Computed values

Crystal	Symmetry	System	measured	Theory	V/N [Å^3/atom]
SiGa	I-4m2	-	-	r2SCAN meta-GGA	17
monoclinic ordered Sn0.125Si0.875	Pm	(001) plane strained biaxially by -0.5%	-	PET-MAD-S 1.6 (machine-learned potential)	22
CuPt-ordered Ga2AsSb	R3m	-	-	PBE+D3(BJ)	26
trigonal As2In3Sb	P3m1	-	-	DFT (PBEsol)	30
sulvanite-type Cu3S4Ta	-	-	-	DFT (PBE)	21
Zr2Fe	I4/mcm	+1.5% uniaxial strain along [100]	unstrained Zr2Fe (I4/mcm): volume 19.01 Å³/atom (diffraction)	DFT (PBEsol)	18
hexagonal O2Sn	P63mc	-	O2Sn (P42/mnm): volume 11.92 Å³/atom (diffraction)	PBE+D3(BJ)	13
cubic GeTe	Fm-3m	-	volume 27.16 Å³/atom (diffraction)	DFT (PBE)	28
hexagonal AsClCu2	P-6m2	pressurized to 6 GPa	-	PBE+D3(BJ)	18
rhombohedral Fe2O3	R-3c	-	volume 10.09 Å³/atom (diffraction)	rigid-ion Morse (force field)	10
trigonal InN3ScY	P3m1	-	-	MACE-MPA-0 (machine-learned potential)	13
rhombohedral Al4As2NP	R3m	-	-	DFT (PBE)	19
monoclinic ordered In0.5Ga0.5As	Cm	Cm ordering, 39% unlike pairs	-	PET-OMat-S+D3(BJ) (machine-learned potential)	26
wurtzite SZn	-	-	volume 19.81 Å³/atom (diffraction)	r²SCAN+D3(BJ)	19
rhombohedral Co2CuNi	R3m	(10-10) plane strained biaxially by +1.6%	-	EAM (force field)	11
cubic RuTeTi	F-43m	(111) plane strained biaxially by +1.5%	-	rSCAN	19
AlCu	P-1	-1% uniaxial strain along [001]	unstrained AlCu (C2/m): volume 14.03 Å³/atom (diffraction)	EAM (force field)	13
monoclinic GeSi2	Cm	+1.5% [001] uniaxial strain	-	GFN1-xTB (tight binding)	23
hexagonal AuH	P63mc	-	-	DFT (PBEsol)	12
hexagonal AuO2Sc	P63/mmc	(0001) plane strained biaxially by -1.5%	-	DFT (PBEsol)	13
tetragonal Ge2TaW	P4/mmm	-	-	r2SCAN meta-GGA	17
tetragonal Ge2Pt3SiTi3	I-4m2	(001) plane strained biaxially by +4.5%	-	DFT (PBE)	18
orthorhombic H2O4Se	P212121	-	volume 11.54 Å³/atom (diffraction)	rev-vdW-DF2	11
orthorhombic Ag3Cu2Sn	Amm2	pressurized to 1.5 GPa	-	DFT-LDA	16